Na2MgZnAs2 (P-4m2) by GGA-PBEsol -> cell volume per atom 21.2 Å^3/atom
GaSb (R-3m), +1% uniaxial strain along [0001] by GGA-PBEsol -> cell volume per atom 28.9 Å^3/atom
Ba4PtP (P2/m), -1% biaxial strain in the (010) plane by r²SCAN -> density of states within about 0.2 eV of the Fermi energy 0.625 states/eV per atom
LuCoF6 (R-3) by PET-OMat-S (machine-learned potential) -> C44 24.35 GPa, Voigt-Reuss-Hill Poisson ratio ν_VRH 0.130, longitudinal sound velocity vl (polycrystalline) 3.235 km/s, transverse sound velocity vt of the polycrystalline aggregate 2.110 km/s, θD^el 274.9 K
Sr3MgN (Pm-3m) by GGA-PBEsol -> lowest zone-centre optic mode frequency (negative when imaginary) 88.81 cm⁻¹, electron-phonon coupling strength λ 0.251, electron mean free path λ (300 K) 6.711 nm
NaBiSeTe (R3m) by PBEsol on HSE06 bands + spin-orbit coupling (remark: doubtful) -> electron mobility averaged over all directions at 300 K 169.1 cm2/V·s, basal-plane electron mobility at 300 K 223.5 cm2/V·s, electron mobility (∥ c, 300 K) 60.18 cm2/V·s
BiAlO3 (P4mm), at 10 GPa by r²SCAN -> cell volume per atom 10.4 Å^3/atom
AcScTeO6 (P312) by HSE -> lowest zone-centre optic mode frequency (negative when imaginary) 100.6 cm⁻¹
CaCrF6 (R-3) by vdW-DF-C09 (remark: doubtful: it includes the strain energy of another functional's geometry) -> ΔHf -3.14 eV atom⁻¹
AlIn2GaPSb3 (Pm) by SCAN+rVV10 -> ΔHf -0.13 eV atom⁻¹
YZnIn5 (P4/mmm) by GGA-PBEsol -> density of states within about 0.2 eV of the Fermi energy 0.404 states/eV per atom
CrNi2 (Cmcm) by r2SCAN+rVV10 -> ΔHf 0.11 eV atom⁻¹
KScS2 (R-3m) by HISS -> calculated band gap 3.32 eV
CaPt3ZnAl (P2/m) by HSE -> calculated band gap 0.00 eV
Sc3InN4 (C2/m) by HSEsol -> calculated smallest direct gap 2.362 eV
BaMg2O3 (Immm), +0.8% biaxial strain in the (100) plane by HSE -> calculated band gap 4.72 eV
LiK2AgO2 (I4/mmm) by r²SCAN -> direction-averaged lattice contribution to the thermal conductivity at 300 K 5.559 W m⁻¹ K⁻¹, phonon thermal conductivity κph in the plane normal to c at 300 K 2.640 W m⁻¹ K⁻¹, κL along the c axis at 300 K 11.40 W m⁻¹ K⁻¹, directionally averaged lattice thermal conductivity at 300 K without isotope scattering 5.617 W m⁻¹ K⁻¹
MgCdSSe (P3m1), +3% biaxial strain in the (0001) plane by M05-2X -> calculated smallest direct gap 4.527 eV
Sr3STe2 (I4/mmm) by DD-r2SCANH -> calculated band gap 3.10 eV
cubic antiperovskite Fe3ZnC by r²SCAN -> unit-cell edge length a 3.815 Å, volumetric mass density 7.323 g/cc, nearest-neighbor distance averaged over all atoms 2.066 Å, average distance between Fe and its 2 nearest neighbours 1.908 Å
hexagonal-diamond germanium (P6_3/mmc), +1.2% biaxial strain in the (11-20) plane by AM05 -> strain energy per atom 3.183 meV/atom, average in-plane normal stress (+ tensile, − compressive) 1.819 GPa
SiO2 (Cc) by r²SCAN (remark: without LO-TO splitting) -> highest optical phonon frequency at Γ 1252 cm⁻¹; vs measured: SiO2 (rutile (stishovite), P42/mnm): highest zone-centre phonon 967 cm⁻¹ (Raman scattering)
Li12BiSb3 (Pm-3m) by MACE-MPA-0 (machine-learned potential) -> bulk modulus B 32 GPa
quaternary Heusler MnCoNiSn by AM05 -> cell volume per atom 13.0 Å^3/atom
HfNbO4 (I-4m2), at 8 GPa by MACE-MPA-0 (machine-learned potential) -> cell volume per atom 13.0 Å^3/atom
Sc2PN (P4/mmm), at 3 GPa by rVV10 (remark: without LO-TO splitting) -> highest optical phonon frequency at Γ 449 cm⁻¹
NaAgHgGeSSe3 (P1) by HSE -> lowest zone-centre optic mode frequency (negative when imaginary) 27.62 cm⁻¹
Hg2Cd2Se3Te (Pm), +1.5% biaxial strain in the (100) plane by r²SCAN -> strain energy per atom 3.282 meV/atom, average in-plane normal stress (+ tensile, − compressive) 1.128 GPa
LuBi3O4Br4 (I4mm) by SevenNet-l3i5+D3(BJ) (machine-learned potential) -> ΔHf -1.76 eV atom⁻¹
L12 Pt3Sn (Pm-3m), -2% biaxial strain in the (001) plane by r²SCAN -> cell volume per atom 16.1 Å^3/atom; vs measured: unstrained Pt3Sn (Pm-3m): volume 16.00 Å³/atom (diffraction)
Ga2AlN2As (P3m1) by WC (remark: doubtful: it includes the strain energy of another functional's geometry) -> ΔHf -0.39 eV atom⁻¹
TiAg3 (I4/mmm) by r²SCAN -> density of states within about 0.4 eV of the Fermi energy 0.693 states/eV per atom, spin polarization near the Fermi level 29.98 %, max. Γ phonon freq. (computed cell) 209.0 cm⁻¹, maximum atom-resolved spin moment 0.871 μB